[MACE-MPA-0+D3(BJ) (machine-learned potential)] orthorhombic Cl1 H3 Si1 (Cmc2_1, No. 36), pressurized to 1 GPa (remark: doubtful: it relaxed to a cell whose proportions differ from the given one's by over 8%): volume per atom = 15.0 Å³/atom
[PBEsol] orthorhombic Li3 P1 Se4 (Pmn2_1, No. 31), (010) plane strained biaxially by -2.4%: volume per atom = 22.1 Å³/atom
[r2SCAN+SOC] Hf5Zn4Al (P4/mmm): volume per atom = 17.8 Å³/atom
[PET-OMat-S (machine-learned potential)] orthorhombic Ag1 Au2 Ni3 Pb2 (Amm2, No. 38): volume per atom = 18.8 Å³/atom
[PBEsol] rhombohedral Au1 F6 V1 (R-3, No. 148): volume per atom = 14.1 Å³/atom
[r2SCAN] monoclinic Ag2 S1 Se4 Sr2 Zr1 (Cm, No. 8): volume per atom = 24.9 Å³/atom
[PBEsol] orthorhombic Pb4 S1 Se4 Sr1 (Immm, No. 71): volume per atom = 28.2 Å³/atom
[PET-MAD-S 1.6+D3(BJ) (machine-learned potential)] monoclinic C13H10N4O5 (C2, No. 5), pressurized to 1.5 GPa: volume per atom = 8.9 Å³/atom [expt.: C13H10N4O5 (C2) at ambient pressure: volume 9.89 Å³/atom (120 K, diffraction)]
[rVV10] monoclinic C18H10Cl2N2O4 (P2_1/c, No. 14), pressurized to 1.5 GPa: volume per atom = 9.4 Å³/atom [expt.: C18H10Cl2N2O4 (P21/c) at ambient pressure: volume 10.73 Å³/atom (305 K, diffraction)]
[PET-OMat-S (machine-learned potential)] Cd2WNbN4 (P-6m2): volume per atom = 11.9 Å³/atom
[PBEsol] trigonal Cl6 Cr1 Rb1 V1 (P-31c, No. 163), (0001) plane strained biaxially by +1%: volume per atom = 27.4 Å³/atom
[r2SCAN] cubic H6 Pd1 Rb2 (Fm-3m, No. 225), (001) plane strained biaxially by +1%: volume per atom = 17.4 Å³/atom
[Tersoff (force field)] rhombohedral Ge5 Si2 (R3m, No. 160), pressurized to 1.5 GPa: volume per atom = 21.5 Å³/atom
[PBEsol] orthorhombic Hg1 Mg2 Se4 Sn1 (Pmm2, No. 25): volume per atom = 22.6 Å³/atom
[LAK] monoclinic Hg1 Pb2 Sn1 Te4 (P2/m, No. 10): volume per atom = 35.3 Å³/atom
[AM05] hexagonal Li1 O2 Y1 (P6_3/mmc, No. 194): volume per atom = 15.1 Å³/atom [expt.: Li1 O2 Y1 (P21/c): volume 12.87 Å³/atom (diffraction)]
[PBEsol] Co2Pt (C2/m), no spin: volume per atom = 11.7 Å³/atom
[r2SCAN] rhombohedral ordered In0.25Sc0.75N (R3m, No. 160): volume per atom = 14.8 Å³/atom
[TM] cubic Cs1 Hg1 Rb1 Te1 (F-43m, No. 216): volume per atom = 40.8 Å³/atom
[r2SCAN+D3(BJ)-ATM] monoclinic Ca1 Hf1 Na2 Te4 (P2/m, No. 10), (010) plane strained biaxially by +1%: volume per atom = 30.4 Å³/atom
[rigid-ion Morse (force field)] orthorhombic Ge2 O8 Si1 Ti1 (Pmmm, No. 47): volume per atom = 9.4 Å³/atom
[MACE-MPA-0 (machine-learned potential)] cubic Pb1 Se3 Zr1 (Pm-3m, No. 221): volume per atom = 28.5 Å³/atom
[r2SCAN] hexagonal Ga2 La1 (P6/mmm, No. 191), (11-20) plane strained biaxially by -2.4%: volume per atom = 23.0 Å³/atom [expt.: unstrained Ga2 La1 (P6/mmm): volume 23.71 Å³/atom (diffraction)]
[PBEsol] triclinic Ba1 Br4 H2 Sr1 (P1, No. 1), P1 ordering, 50% unlike pairs: volume per atom = 27.3 Å³/atom
[PET-OMAD-S (machine-learned potential)] Ni2AgS4 (P2/m), at 6 GPa: volume per atom = 15.5 Å³/atom
[PBEsol] orthorhombic Ag1 Ba1 Ga2 Pb1 (Imm2, No. 44) (remark: doubtful: it relaxed to a cell whose proportions differ from the given one's by over 8%): volume per atom = 25.0 Å³/atom
[HSE12s] monoclinic Bi1 Cr1 S2 (C2/m, No. 12): volume per atom = 21.8 Å³/atom
[r2SCAN] ilmenite-type ZnTiO3, (0001) plane strained biaxially by +1%: volume per atom = 10.5 Å³/atom
[SevenNet-l3i5 (machine-learned potential)] AuCu5Sn2 (Pmm2): volume per atom = 15.4 Å³/atom
[r2SCAN] Cs6OSe2 (P-3m1): volume per atom = 38.9 Å³/atom
[HSE06] tetragonal Cu2 La2 S5 (P4_2/m, No. 84): volume per atom = 22.2 Å³/atom
[MACE-MPA-0 (machine-learned potential)] IrSn2 (C2/m): volume per atom = 20.7 Å³/atom [expt.: IrSn2 (Fm-3m): volume 21.22 Å³/atom (diffraction)]